{"compound": "Co4RhNi", "space_group": "P-6m2", "method": "PBEsol+DMFT", "calculated bandgap energy [eV]": 0.00}
{"compound": "In5As2Sb3", "space_group": "Imm2", "method": "CAM-B3LYP", "calculated bandgap energy [eV]": 2.09, "expt.": "InAs0.4Sb0.6 (alloy, F-43m): optical gap = 0.1 eV (298 K, approximate composition of gap minimum; may be raised by Moss-Burstein shift, optical absorption)"}
{"compound": "PbRhO3", "space_group": "P63/mmc", "system": "on the lattice of BaRhO3", "method": "PBEsol", "calculated bandgap energy [eV]": 0.00}
{"compound": "Ta2O5", "space_group": "P-1", "method": "QSGW", "calculated bandgap energy [eV]": 5.98, "expt.": "Ta2O5 (Amm2): band gap = 4.0 eV (powder, diffuse reflectance)"}
{"compound": "Sr3SiO", "space_group": "Imma", "system": "+0.5% biaxial strain in the (100) plane", "method": "GLLB-SC", "calculated bandgap energy [eV]": 1.01, "expt.": "unstrained Sr3SiO (Pnma): band gap = 0.84 eV (powder, diffuse reflectance)"}
{"compound": "wolframite InNbO4", "method": "WC", "calculated bandgap energy [eV]": 3.25}
{"compound": "Ga2Al4As3Sb3", "space_group": "P3m1", "method": "evGW0@r²SCAN", "calculated bandgap energy [eV]": 1.00}
{"compound": "C8H8N2S2", "space_group": "C2/c", "system": "pressurized to 3 GPa", "method": "GW (G0W0 from PBEsol)", "calculated bandgap energy [eV]": 2.14}
{"compound": "RuFe3Al4", "space_group": "P4/mmm", "method": "LDA", "calculated bandgap energy [eV]": 0.00}
{"compound": "PtZrVTe6", "space_group": "Cm", "method": "HSE06", "calculated bandgap energy [eV]": 0.00}
{"compound": "PtNb2Se6", "space_group": "C2/m", "system": "-1.6% biaxial strain in the (010) plane", "method": "r²SCAN+D3(BJ)", "calculated bandgap energy [eV]": 0.00}
{"compound": "Fe2Cr3O12", "space_group": "P21/c", "system": "at the lattice parameters of Fe2Se3O12", "method": "HISS", "calculated bandgap energy [eV]": 3.64}
{"compound": "Na2AuGaF6", "space_group": "C2/m", "system": "ε_biax = -1% in the (100) plane", "method": "HSE06", "calculated bandgap energy [eV]": 4.49}
{"compound": "KBaSb", "space_group": "P-62m", "method": "PBEsol", "calculated bandgap energy [eV]": 0.58}
{"compound": "Ag2SnSSe2", "space_group": "Cmc21", "system": "+2.25% [010]/[100] shear strain", "method": "PBEsol", "calculated bandgap energy [eV]": 0.00}
{"compound": "Ta2FeZn", "space_group": "P4/mmm", "method": "LDA", "calculated bandgap energy [eV]": 0.00}
{"compound": "Ba2RuZnO6", "space_group": "Fm-3m", "method": "r2SCAN", "remark": "not the ground state", "calculated bandgap energy [eV]": 0.00}
{"compound": "Pb3SrTa2Se9", "space_group": "P-3m1", "method": "HSE06", "calculated bandgap energy [eV]": 0.79}
{"compound": "LaInAl2O6", "space_group": "R32", "method": "PBEsol", "calculated bandgap energy [eV]": 1.85}
{"compound": "MoOBr2", "space_group": "C2/m", "system": "ε_biax = +2.4% in the (100) plane", "method": "LDA", "calculated bandgap energy [eV]": 0.00}
{"compound": "W3MoCu2Al10", "space_group": "P4/mmm", "system": "+1% biaxial strain in the (001) plane", "method": "TM", "calculated bandgap energy [eV]": 0.00}
{"compound": "FeMoB2", "space_group": "Amm2", "method": "mBEEF", "calculated bandgap energy [eV]": 0.00}
{"compound": "Ge2Se5", "space_group": "C2/m", "method": "SCAN", "calculated bandgap energy [eV]": 0.84}
{"compound": "NaAuO2", "space_group": "Cmcm", "method": "HSE06@PBE", "calculated bandgap energy [eV]": 2.91}